{"formula": "BaSr2O3", "sg": "Immm", "xc": "AM05", "lowest optical phonon at the zone centre (negative if imaginary) [cm⁻¹]": 80.71}
{"formula": "HfPtZnCu", "sg": "I-4m2", "xc": "r2SCAN meta-GGA", "resistivity times mean free path, ρλ (in the basal plane) [10⁻¹⁶ Ω m²]": 10.61, "resistivity times mean free path, ρλ (along c) [10⁻¹⁶ Ω m²]": 35.12}
{"formula": "anti-La2O3-type magnesium nitride", "xc": "r2SCAN meta-GGA", "calculated smallest direct gap [eV]": 2.340, "lab value": "Mg3N2 (Ia-3): band gap 2.8 eV"}
{"formula": "Nd2Ru2GeSi", "sg": "P4mm", "case": "at 4 GPa", "xc": "PBEsol+SOC", "density of states within about 0.2 eV of the Fermi level [states/eV per atom]": 2.483, "largest spin moment on one atom [μB]": 3.075, "largest orbital moment on one atom, in size [μB]": 2.759}
{"formula": "CaLi2InS4", "sg": "I-42m", "xc": "vdW-DF-cx", "remark": "doubtful: it relaxed to a cell whose proportions differ from the given one's by over 8%", "lowest optical phonon at the zone centre (negative if imaginary) [cm⁻¹]": 53.04}
{"formula": "BiSb3S4Te2", "sg": "Cm", "xc": "GAM", "remark": "doubtful: it includes the strain energy of another functional's geometry", "energy of formation [eV per atom]": -0.10}
{"formula": "InGa3N3As", "sg": "Cm", "case": "(010) in-plane biaxial strain of +3%", "xc": "HSE06 hybrid DFT", "density of states within about 0.2 eV of the Fermi level [states/eV per atom]": 0.059, "energy relative to the unstrained cell [meV/atom]": 22.10, "mean in-plane stress, positive in tension [GPa]": 7.574}
{"formula": "La2YScO6", "sg": "R3", "xc": "SevenNet-0 (machine-learned potential)", "bulk modulus [GPa]": 125}
{"formula": "CoNi", "sg": "R-3m", "xc": "HSE06 hybrid DFT", "net moment [μB per atom]": 1.50, "lab value": "CoNi (alloy, Fm-3m): saturation moment per atom 1.235 μB (magnetic induction)"}
{"formula": "Li2Cu2TiS4", "sg": "I-42m", "xc": "r2SCAN meta-GGA", "energy of formation [eV per atom]": -1.18}
{"formula": "Hf3TaSe6Te2", "sg": "P2/m", "xc": "rVV10", "bulk modulus [GPa]": 34}
{"formula": "InGa2AlAs4", "sg": "Pmm2", "case": "(100) in-plane biaxial strain of +0.8%", "xc": "SevenNet-0 (machine-learned potential)", "remark": "without LO-TO splitting", "top optical phonon [cm⁻¹]": 318}
{"formula": "InGaAl4P2Sb4", "sg": "Cm", "xc": "PET-OMat-S (machine-learned potential)", "remark": "without LO-TO splitting", "top optical phonon [cm⁻¹]": 412}
{"formula": "Nb2VCu2", "sg": "Fmmm", "xc": "r2SCAN+SOC", "calculated band gap [eV]": 0.00}
{"formula": "NaPSe2", "sg": "R-3m", "xc": "DFT (PBEsol)", "mean electron mass [electron masses]": 0.15}
{"formula": "NbMoVCrC2", "sg": "P4mm", "xc": "DFT (PBEsol)", "density of states within about 0.4 eV of the Fermi level [states/eV per atom]": 0.596, "highest zone-centre vibration of the computed cell [cm⁻¹]": 710.6, "energy of mixing from NbMoCr2C2 and NbMoV2C2 in the P4mm structure [meV/atom]": -26.25}